According to a Pourbaix diagram (r2SCAN, with tabulated energies of ions and oxides), V5Co (Cmmm) (pH: 7) has a driving force to decompose in water at pH 7 and 1.23 V of 6.77 eV per atom, a share of its atoms other than O and H that dissolve or leave as gas at pH 7 and 1.23 V of 83 % and a volume of the solids with oxygen that it turns into at pH 7 and 1.23 V, over its own of 0.4.
According to a Pourbaix diagram (r2SCAN, with tabulated energies of ions and oxides), Y5Sb3 (P63/mcm) (pH: 7) has a driving force to decompose in water at pH 7 and 1.23 V of 6.96 eV per atom, a share of its atoms other than O and H that dissolve or leave as gas at pH 7 and 1.23 V of 25 % and a volume of the solids with oxygen that it turns into at pH 7 and 1.23 V, over its own of 1.0.
At the a Pourbaix diagram (r2SCAN+rVV10, with tabulated energies of ions and oxides) level, tetragonal Ta$_2$Te (P4/nmm, no. 129) (pH: 7) shows a driving force to decompose in water at pH 7 and 1.23 V of 7.53 eV per atom, a share of its atoms other than O and H that dissolve or leave as gas at pH 7 and 1.23 V of 33 % and a volume of the solids with oxygen that it turns into at pH 7 and 1.23 V, over its own of 1.3.